First-principles data

wurtzite gallium phosphide (space group P6₃mc) by PET-MAD-S 1.6 (machine-learned potential) → volume 20.2 Å³ per atom [observed: GaP (F-43m): volume 20.24 Å³/atom (diffraction)]
NiCuAl2 (space group Imm2), +1% uniaxial strain along [001] by DFT (PBEsol) → volume 12.7 Å³ per atom
Li4MoO4 (space group I4/m) by MACE-MPA-0 (machine-learned potential) → volume 11.3 Å³ per atom
HfTiBr5Cl3 (space group P1) by PET-OMAD-S+D3(BJ) (machine-learned potential) → volume 26.8 Å³ per atom
orthorhombic NiPd₃Co₄ (space group Amm2), -1% equibiaxial strain in (001) by PET-OMat-S (machine-learned potential) → volume 12.6 Å³ per atom
orthorhombic Co₂MgO₃ (space group Cmc2₁) by DFT (PBE) → volume 11.6 Å³ per atom
orthorhombic Sn₂Cu₂AuPd (space group Cmcm) by DFT (PBE) → volume 17.9 Å³ per atom
orthorhombic GeSi₂O₆ (space group C222) by r2SCAN meta-GGA → volume 14.5 Å³ per atom
CaCu5-type YCu5 (space group P6/mmm) by DFT-LDA → volume 13.7 Å³ per atom [observed: volume 14.76 Å³/atom (diffraction)]
monoclinic Au₇InO₄ (space group C2/m) by r2SCAN meta-GGA → volume 18.6 Å³ per atom
tetragonal Ga₅CoLu (space group P4/mmm), uniaxially strained by -3% along [001] by r2SCAN meta-GGA → volume 16.1 Å³ per atom
RuCoNiSi6 (space group P3m1) by DFT (PBE) → volume 13.7 Å³ per atom